Simulation summary

At the HISS+SOC level, ZnCo$_2$ZrHf (C2) shows a volume per atom of 15.2 Å^3/atom.
According to HSE06, NbAlPb$_2$O$_6$ (Pmm2) has an E$_f$ of -2.21 eV atom⁻¹.
According to r²SCAN+D3(BJ)-ATM, baddeleyite-type NbNO (P21/c) has an average electronic part of the relative permittivity of 9.400 and a long-wavelength refractive index n$_∞$ averaged over polarisation directions of 3.066.
According to HISS, Si2CSn (Fmm2) (+3% biaxial strain in the (010) plane) has a theoretical minimum direct energy gap of 0.539 eV, a total energy per atom referenced to zero strain of 25.26 meV/atom and an average of the two in-plane principal stresses (tension taken as positive) of 7.011 GPa.
According to PBEsol, ZnRu$_2$Ce$_2$ (Immm) has an E$_f$ of -0.30 eV atom⁻¹.
At the PBEsol level, SrZrO2Se (P4mm) shows a C$_{13}$ of 70.71 GPa, a C$_{33}$ of 94.88 GPa, a C$_{44}$ of 23.58 GPa, a Poisson's ratio ν$_H$ in the Hill approximation of 0.323, a v$_L$ (polycrystal) of 5.303 km/s and a transverse acoustic velocity v$_T$ in polycrystalline form of 2.714 km/s.
At the LDA level, AlNaSe$_2$ (C2) shows an E$_f$ of -0.95 eV atom⁻¹.
At the r2SCAN level, TiRu5 (Amm2) shows a DOS near E$_F$ (about ±0.4 eV) of 1.077 states/eV per atom and a maximum phonon frequency at Γ (simulation cell) of 260.2 cm^-1.
According to SevenNet-l3i5 (machine-learned potential), CuCo$_3$Ta$_2$ (R$\bar{3}$m) has an E$_f$ of -0.17 eV atom⁻¹.
At the r2SCAN level, SnInAgTi (Pmmm) (in the unit cell of ZrAgInSn) shows an electron-phonon resistivity at 300 K of 29.1 uOhm cm.
According to HISS, Al$_3$Ga$_2$ZnTa$_6$ (C2) has a DOS near E$_F$ (about ±0.4 eV) of 0.305 states/eV per atom and an enthalpy of mixing ΔH$_{mix}$ from the Amm2 end members Ta$_2$ZnAl and Ta$_2$GaAl of -10.60 meV/atom.
According to OFR2, MgH$_4$O$_2$Br$_2$ (C2/m) has a volume per atom of 15.3 Å^3/atom.
According to PBEsol, Sn$_3$CoFe$_2$ (Cmmm) has a bulk modulus K of 136 GPa.
According to HSE06, SnHgCuNaSe$_4$ (I$\bar{4}$) has a theoretical energy gap of 0.97 eV.
According to r2SCAN, PdBaTe (F$\bar{4}$3m) (in the unit cell of CaPdTe) has a lowest optical-branch frequency at the BZ center (negative for an imaginary mode) of 110.8 cm^-1.
According to r2SCAN, Cd$_4$BeS$_5$ (I$\bar{4}$m2) has an E$_f$ of -0.84 eV atom⁻¹.
At the r²SCAN+rVV10 level, disilicon carbide (Si$_2$C) (I$\bar{4}$m2) shows a theoretical energy gap of 0.00 eV.
At the sX-LDA level, Al$_2$Si$_2$O$_7$ (C2/m) shows a theoretical minimum direct energy gap of 7.022 eV.
According to r2SCAN, Ag$_4$Au$_3$PdSc$_4$ (Imm2) has a volume per atom of 18.2 Å^3/atom.
At the LDA level, Al$_6$Ti$_2$Y (P6/mmm) (in the unit cell of YSc$_2$Al$_6$) shows a DOS near E$_F$ (about ±0.2 eV) of 0.520 states/eV per atom.
At the HSE06 level, Al$_6$ZrY$_2$ (P6/mmm) shows a theoretical energy gap of 0.00 eV.
According to PET-OMAD-S+D3(BJ) (machine-learned potential), Sr$_3$BAsO$_3$ (P6$_3$/mmc) has a lowest optical-branch frequency at the BZ center (negative for an imaginary mode) of 62.77 cm^-1, an average lattice thermal conductivity at 300 K of 2.970 W/m·K, a κ$_{ph}$(300 K) perpendicular to the c axis of 3.113 W/m·K, a lattice thermal conductivity in the c direction at 300 K of 2.685 W/m·K and an average lattice thermal conductivity of the isotopically pure crystal at 300 K of 2.996 W/m·K.
According to HSE06, SnHgPb$_3$S$_5$ (R3m) has a density of 7.340 g/cm³, a mean nearest-neighbor separation of 2.887 Å, an a of 4.142 Å, a length of lattice vector c of 50.30 Å and an average Hg-site bond length (6 nearest neighbors) of 2.806 Å.
At the HISS+SOC level, ZnAu2Sn (Fm-3m) shows a DOS near E$_F$ (about ±0.2 eV) of 0.393 states/eV per atom and an average band velocity magnitude at E$_F$ of 11.16 10⁵ m/s.
At the LDA level, W$_5$HfTa$_2$ (Pmm2) shows a DOS near E$_F$ (about ±0.2 eV) of 0.900 states/eV per atom.
According to PET-MAD-S 1.6 (machine-learned potential), V5Au (Cmmm) has a volume per atom of 13.9 Å^3/atom.
At the LDA level, Ta$_4$CO$_3$ (Pm$\bar{3}$m) (remark: doubtful: it includes the strain energy of another functional's geometry) shows an E$_f$ of -1.17 eV atom⁻¹.
According to HSE06, La$_2$SH$_4$ (R$\bar{3}$m) (in the unit cell of Ac$_2$SH$_4$) has a theoretical minimum direct energy gap of 2.978 eV.
According to PBEsol, ordered Mg$_{0.2}$Cd$_{0.8}$Se (R3m) ((0001) biaxial strain, ε = -1.2%) (remark: without LO-TO splitting) has a highest phonon wavenumber at q = 0 (without LO–TO splitting) of 299 cm^-1.
As measured, AgGaTe2 (I-42d) has a band gap of 1.36 eV. According to Hartree-Fock+SOC, chalcopyrite silver gallium telluride has a theoretical energy gap of 6.54 eV.
According to AM05, SrZnCdF6 (P312) (+2% biaxial strain in the (0001) plane, other dimensions held) has a theoretical minimum direct energy gap of 4.534 eV.
When unstrained ZrO2 (P21/c) is measured, the band gap is 5.5 eV. At the evGW0@r²SCAN level, monoclinic zirconium oxide (P2$_1$/c) ([010] axis strained uniaxially by -2.4%) shows a theoretical energy gap of 5.67 eV.